TmZn [Pm-3m] by HSE06 -> atomic volume 21.9 Å3/atom [experiment: volume = 21.70 Å³/atom (diffraction)]
delta-TaN [Fm-3m] by OFR2 -> atomic volume 10.6 Å3/atom [experiment: TaN (P6/mmm): volume = 11.31 Å³/atom (diffraction)]
Ni₂NbAl [Fm-3m] by LDA -> atomic volume 12.7 Å3/atom
skutterudite CoAs₃ [Im-3] by HSE06 -> atomic volume 17.0 Å3/atom [experiment: volume = 17.20 Å³/atom (diffraction)]
KAg₂SbS₃ [P-1] by HSE06+D3 -> atomic volume 23.4 Å3/atom [experiment: volume = 24.70 Å³/atom (293 K, diffraction)]
o-TbMnO₃ by HSE06 -> atomic volume 11.4 Å3/atom [experiment: volume = 11.43 Å³/atom (diffraction)]
B2 NiGa [Pm-3m] by revPBE+D3 -> atomic volume 11.8 Å3/atom [experiment: volume = 12.09 Å³/atom (diffraction)]
TlBiS₂ [R-3m] by vdW-DF3-opt2 -> atomic volume 26.9 Å3/atom [experiment: volume = 26.59 Å³/atom (295 K, diffraction)]